Computed values

Within GGA-PBE, cubic Rb2AgCuF6 [Fm-3m] is found to have a formation enthalpy of -1.98 eV per atom. monoclinic sodium metavanadate (NaVO3) [P21/m] (spin-unpolarized) was studied in r²SCAN, where its formation enthalpy equals -2.48 eV per atom. Measurements on NaVO3 (C2/c) find a formation enthalpy of -1148 kJ/mol (298 K, Barin's thermochemical tables). Within r²SCAN, Mg3SnTaN5 [C2/m] is found to have a formation enthalpy of -0.92 eV per atom. orthorhombic KDP was studied in HSE06, where its formation enthalpy equals -1.91 eV per atom. Experimentally, KH2PO4 (I-42d) has a formation enthalpy of -1568 kJ/mol (298.15 K, National Bureau of Standards evaluation).